Calculated properties

We ran r2SCAN+D4 on zircon-type yttrium chromate(V) and found that its formation energy is -2.9 eV per atom.

We ran optB86b-vdW on orthorhombic CsDyCdSe₃ (Cmcm) and found that its formation energy is -1.4 eV per atom.

In the lab, Zr2Ga (I4/mcm) shows a formation enthalpy of -160 kJ/mol (give or take 0.022, by direct synthesis calorimetry). When tetragonal Zr₂Ga (I4/mcm) (r²SCAN-relaxed geometry) is calculated with RPA (remark: from hcp Zr), the formation energy is -0.5 eV per atom.

We ran HSE on rock salt palladium monohydride and found that its formation energy is -0.1 eV per atom.

When orthorhombic beryllium silicon nitride is calculated with r²SCAN, the formation energy is -1.4 eV per atom.

Experiment gives GeI2 (P-3m1) a formation enthalpy of -77.83 kJ/mol (powder, 298 K, solution calorimetry). When 1T-germanium(II) iodide is calculated with vdW-DF-cx, the formation energy is -0.3 eV per atom.

When hexagonal LaCu₂ (P6/mmm) is calculated with HSEsol, the formation energy is -0.2 eV per atom.

We ran revTPSS on ZrSe3 (P21/m) and found that its formation energy is -1.2 eV per atom.

When monoclinic Cs₂ZnGe₃S₈ (P2₁/c) is calculated with optB88-vdW (remark: it relaxed far from the starting structure), the formation energy is -0.8 eV per atom.

Experiment gives CeB6 (Pm-3m) a formation enthalpy of -81 kcal/mol, or -0.502 eV/atom (298 K). When cubic CeB₆ (cerium hexaboride) (Pm3̄m) is calculated with r2SCAN+D3, the formation energy is -0.6 eV per atom.

Experimentally, ZnSeO3 (α) has a formation enthalpy of -636.8 kJ/mol (single crystal, 298.15 K, solution calorimetry). We ran r2SCAN+D4 on orthorhombic ZnSeO₃ (zinc selenite) (Pbca) and found that its formation energy is -1.2 eV per atom.

Experiment gives Rb2CO3 (P21/c) a formation enthalpy of -1.9623 eV/atom (298 K). When Rb2CO3 (P21/c) is calculated with RPBE (remark: it relaxed far from the starting structure), the formation energy is -1.6 eV per atom.

Measurements on Ni3P (I-4) find a formation enthalpy of -50.2 kcal/mol (298 K). When nickelphosphide (trinickel phosphide) (r²SCAN-relaxed geometry) is calculated with RPA, the formation energy is -0.4 eV per atom.

We ran HSE on full-Heusler Cu₂MnIn and found that its formation energy is -0.1 eV per atom.

In experiments on MgAg (Pm-3m), the formation enthalpy is -37 kJ/mol. We ran OFR2 on B2 MgAg and found that its formation energy is -0.2 eV per atom.

We ran rVV10 on AlB2-type yttrium diboride and found that its formation energy is -0.5 eV per atom.

When YbPO4 (I41/amd) is measured, the formation enthalpy is -1937 kJ/mol (powder, 298 K, oxide-melt drop solution calorimetry). When zircon-type ytterbium(III) phosphate is calculated with revPBE+D3, the formation energy is -2.7 eV per atom.

We ran LDA on spinel MnCr2S4 (Fd-3m) and found that its formation energy is -0.6 eV per atom.

In the lab, Na2Te (Fm-3m) shows a formation enthalpy of -82 kcal/mol (CaF2 type, 298 K). We ran vdW-DF-cx on antifluorite disodium telluride and found that its formation energy is -0.9 eV per atom.

When ZrAl3 (I4/mmm) is measured, the formation enthalpy is -196 kJ/mol, or -0.5079 eV/atom (Knudsen effusion). When D023 zirconium trialuminide (I4/mmm) is calculated with vdW-DF2, the formation energy is -0.5 eV per atom.

As measured, Cu2SnS3 (Cc) has a formation enthalpy of -263.8 kJ/mol (powder, measured enthalpy of 2CuS + SnS reaction). When Cu2SnS3 (Cc) is calculated with BEEF-vdW, the formation energy is -0.3 eV per atom.

We ran optB86b-vdW on La4Cu6MnS10 (P-1) and found that its formation energy is -1.3 eV per atom.

When monoclinic BaIn₂O₄ (P2₁/c) is calculated with B3LYP, the formation energy is -2.0 eV per atom.

As measured, Cr3Ga (Pm-3n) has a formation enthalpy of -47.2 kJ/mol (powder, 298 K, direct synthesis calorimetry). We ran rVV10 on A15 Cr₃Ga (Pm3̄n) and found that its formation energy is 0.0 eV per atom.